Simulation summary

NaCuCoTeSe in P3m1 by PBEsol → electronic density of states near the Fermi level (within about 0.4 eV) 0.836 states/eV per atom, degree of spin polarisation around EF -43.07 %
PtSnSe3 in P-1, P-1 order by rev-vdW-DF2 (remark: doubtful: two programs disagree under rev-vdW-DF2) → energy difference ΔE with respect to the C2/m ordered configuration -60.88 meV/atom
CsAlCl2Br2 in R3m by r2SCAN → crystal density 3.511 g cm⁻³, ⟨dNN⟩ 2.677 angstrom, cell parameter a 5.224 angstrom, cell length c 23.45 angstrom, avg. NN distance at the Al site (8 neighbors) 2.822 angstrom
In6S7 in P2_1/m, -0.75% equibiaxial strain in (010) by HSE06 → calculated Eg 0.75 eV; vs observed: unstrained In6S7 (P21/m): band gap = 0.75 eV (intrinsic dark conductivity)